Calculated properties

[DFT-PBE] TiSi2O6 (space group C2): mass density = 2.400 g/cm³, mean nearest-neighbour (NN) spacing = 1.653 angstrom, a = 9.480 angstrom, b-axis lattice constant = 5.058 angstrom, unit-cell parameter c = 5.775 angstrom, interaxial angle β in the conventional cell = 91.17 °
[DFT-PBEsol] TiHfSi2 (space group Pmmm): mass density = 7.533 g/cm³, mean nearest-neighbour (NN) spacing = 2.678 angstrom, a = 3.734 angstrom, b-axis lattice constant = 3.839 angstrom, unit-cell parameter c = 4.345 angstrom, Hf-site bond length averaged over the 12 nearest neighbours = 2.814 angstrom
[DFT-r2SCAN] WNiBa2O6 (space group Fm-3m): mass density = 7.728 g/cm³, mean nearest-neighbour (NN) spacing = 2.137 angstrom, a = 8.078 angstrom, Ba-site bond length averaged over the 12 nearest neighbours = 2.857 angstrom [measured: a = 8.075 Å (polycrystal, powder X-ray diffraction)]
[DFT-PBE] In5AsSb4 (space group R3m): mass density = 5.371 g/cm³, mean nearest-neighbour (NN) spacing = 2.812 angstrom, a = 4.633 angstrom, unit-cell parameter c = 56.69 angstrom, As-site bond length averaged over the 4 nearest neighbours = 2.757 angstrom
[PBE+D3(BJ)] MoSSe (space group P63mc): mass density = 6.228 g/cm³, mean nearest-neighbour (NN) spacing = 2.444 angstrom, a = 3.211 angstrom, unit-cell parameter c = 12.36 angstrom, Mo-site bond length averaged over the 6 nearest neighbours = 2.463 angstrom
[DFT-PBEsol] RuGe2 (space group Fm-3m): mass density = 8.123 g/cm³, mean nearest-neighbour (NN) spacing = 2.538 angstrom, a = 5.862 angstrom, Ge-site bond length averaged over the 4 nearest neighbours = 2.538 angstrom
[DFT-PBEsol] rock-salt LaAs (space group Fm-3m), +1% uniaxial strain along [110]: mass density = 6.201 g/cm³, mean nearest-neighbour (NN) spacing = 3.053 angstrom, shortest As–X distance (X in the first shell) = 3.053 angstrom, distance from As to its farthest first-shell neighbor = 3.062 angstrom, average lateral strain = -0.294 %
[PBE+D3(BJ)] Al2SeS (space group P63mc): mass density = 2.985 g/cm³, mean nearest-neighbour (NN) spacing = 2.384 angstrom
[DFT-PBEsol] CdCaAsCl (space group P-6m2): mass density = 3.908 g/cm³, mean nearest-neighbour (NN) spacing = 2.680 angstrom, a = 4.641 angstrom, unit-cell parameter c = 5.988 angstrom, Ca-site bond length averaged over the 5 nearest neighbours = 2.805 angstrom
[DFT-PBEsol] TiPbSr2O6 (space group P4/mmm): mass density = 6.518 g/cm³, mean nearest-neighbour (NN) spacing = 2.149 angstrom, a = 5.725 angstrom, unit-cell parameter c = 4.090 angstrom, shortest Pb–X distance (X any atom) = 2.045 angstrom
[DFT-PBEsol] RuPbSr2O6 (space group P4/mmm): mass density = 6.966 g/cm³, mean nearest-neighbour (NN) spacing = 2.166 angstrom, a = 5.825 angstrom, unit-cell parameter c = 4.071 angstrom, Pb-site bond length averaged over the 6 nearest neighbours = 2.123 angstrom
[DFT-PBE] HfSi3O8 (space group P2/m): mass density = 5.907 g/cm³, mean nearest-neighbour (NN) spacing = 1.832 angstrom, a = 4.371 angstrom, b-axis lattice constant = 2.831 angstrom, unit-cell parameter c = 8.876 angstrom, interaxial angle β in the conventional cell = 90.23 °
[DFT-PBE] NiCo2Fe (space group P4/mmm): mass density = 8.700 g/cm³, mean nearest-neighbour (NN) spacing = 2.479 angstrom, a = 2.479 angstrom, unit-cell parameter c = 7.220 angstrom, Co-site bond length averaged over the 12 nearest neighbours = 2.504 angstrom
[DFT-PBEsol] V2PdNiSi2 (space group R3m): mass density = 6.152 g/cm³, mean nearest-neighbour (NN) spacing = 2.361 angstrom, a = 3.844 angstrom, unit-cell parameter c = 20.45 angstrom, Pd-site bond length averaged over the 8 nearest neighbours = 2.487 angstrom
[DFT-PBEsol] CrLa2O4 (space group I4/mmm): mass density = 7.203 g/cm³, mean nearest-neighbour (NN) spacing = 2.081 angstrom, a = 3.844 angstrom, unit-cell parameter c = 12.29 angstrom, Cr-site bond length averaged over the 4 nearest neighbours = 1.922 angstrom
[PBE+D3(BJ)] MoWO4 (space group P-3m1): mass density = 8.285 g/cm³, mean nearest-neighbour (NN) spacing = 2.039 angstrom, a = 2.818 angstrom, unit-cell parameter c = 20.04 angstrom, O-site bond length averaged over the 3 nearest neighbours = 2.039 angstrom
[DFT-PBEsol] RhCo (space group P3m1): mass density = 10.93 g/cm³, mean nearest-neighbour (NN) spacing = 2.516 angstrom, a = 2.611 angstrom, unit-cell parameter c = 12.49 angstrom, Rh-site bond length averaged over the 12 nearest neighbours = 2.615 angstrom
[DFT-PBEsol] Sn2Cr4CN (space group P-3m1): mass density = 7.886 g/cm³, mean nearest-neighbour (NN) spacing = 2.181 angstrom, a = 3.046 angstrom, unit-cell parameter c = 12.35 angstrom, Cr-site bond length averaged over the 3 nearest neighbours = 1.978 angstrom
[DFT-PBEsol] fluorite-type PtSn2 (space group Fm-3m): mass density = 10.67 g/cm³, mean nearest-neighbour (NN) spacing = 2.796 angstrom, a = 6.458 angstrom, Pt-site bond length averaged over the 8 nearest neighbours = 2.796 angstrom [measured: a = 6.425 Å (fluorite type)]
[DFT-PBE] Ga3Al3Sb5P (space group P3m1): mass density = 4.499 g/cm³, mean nearest-neighbour (NN) spacing = 2.613 angstrom, a = 4.313 angstrom, unit-cell parameter c = 21.30 angstrom, Sb-site bond length averaged over the 4 nearest neighbours = 2.673 angstrom
[DFT-PBEsol] SnHgLi2 (space group F-43m): mass density = 7.306 g/cm³, mean nearest-neighbour (NN) spacing = 2.908 angstrom, a = 6.716 angstrom, Hg-site bond length averaged over the 8 nearest neighbours = 2.908 angstrom
[DFT-r2SCAN] Cs2AgInCl6 double perovskite (space group Fm-3m): mass density = 4.004 g/cm³, mean nearest-neighbour (NN) spacing = 2.793 angstrom, a = 10.52 angstrom, Cl-site bond length averaged over the 2 nearest neighbours = 2.629 angstrom [measured: a = 10.481 Å (cubic double perovskite (elpasolite), powder XRD)]
[DFT (LDA)] ZnMgO2 (space group Fd-3m): mass density = 5.480 g/cm³, mean nearest-neighbour (NN) spacing = 2.087 angstrom, a = 8.387 angstrom
[DFT-PBEsol] Sn2ZrHfO8 (space group I-4): mass density = 7.792 g/cm³, mean nearest-neighbour (NN) spacing = 2.014 angstrom, a = 5.071 angstrom, unit-cell parameter c = 10.53 angstrom, Sn-site bond length averaged over the 4 nearest neighbours = 1.991 angstrom